Computed values

- PbSnGe$_2$ (P3m1): PBEsol density of states within about 0.4 eV of the Fermi level 0.154 states/eV per atom
- ordered Ta$_{0.25}$Nb$_{0.75}$P (C2), +1% [100] uniaxial strain: PBEsol longest distance from P to its first shell of neighbours 2.543 Å, mean transverse strain -0.240 %
- ordered Ge$_{0.25}$Si$_{0.75}$O$_2$ (Immm), +2.25% shear, axes [010] and [100]: PBEsol (remark: without LO-TO splitting) highest zone-center phonon frequency 904 cm-1
- alpha-Ga2O3 (R-3c), +3% biaxial strain in the (0001) plane: PBEsol volume 10.1 Å³/atom; vs observed: unstrained Ga2O3 (C2/m): volume 10.44 Å³/atom (273 K, diffraction)
- HfMoCo$_2$Si$_2$ (Pmc2$_1$): PBEsol density of states within about 0.4 eV of the Fermi level 0.583 states/eV per atom
- ordered In$_{0.5}$Al$_{0.5}$P (P$\bar{4}$m2): PBEsol lattice constant a 4.010 Å, lattice constant c 11.34 Å, density 3.712 g/cm³, mean distance to the nearest neighbour 2.437 Å, shortest distance from Al to its first shell of neighbours 2.385 Å, longest distance from Al to its first shell of neighbours 2.397 Å
- Cu2O (Pn-3m): PBEsol Poisson's ratio (Hill average) 0.478, longitudinal speed of sound in a polycrystal 4.683 km/s, transverse speed of sound in a polycrystal 0.951 km/s, elastic Debye temperature 138.9 K; vs observed: Poisson's ratio 0.454 (single crystal, ultrasonic), longitudinal speed of sound 4.5 km/s (single crystal), Debye temperature 188 K (cuprite, 298 K)
- Ca₂RuCrO₆ (No. 123): r²SCAN net magnetic moment 0.00 μB/atom